* Si2N2O (disilicon dinitride oxide) (Cmc2_1, #36): GGA-PBE calculated band gap 5.2 eV
* InTe, sheet: PBEsol+D3 calculated band gap 1.7 eV
* AlGaAsP (Pmm2, #25), superlattice with 4/4 periodicity: HSE06@PBE calculated band gap 2.0 eV
* MoTe2, sheet: DFT-LDA calculated band gap 1.2 eV
* KLaSn2O6 (P4/mmm, #123): GGA-PBE calculated band gap 1.5 eV
* In3AlP4 (Cm): PBE0@PBE calculated band gap 2.6 eV; vs experimental value: In3AlP4 (alloy, P63mc): band gap = 2.05 eV (nanostructure, 300 K, cathodoluminescence)
* LiMg (P-3m1, #164), superlattice with 2/2 periodicity: LDA (VWN) calculated band gap 0.0 eV
* PtCd2Zn (Pmm2, #25): GGA-PBE calculated band gap 0.0 eV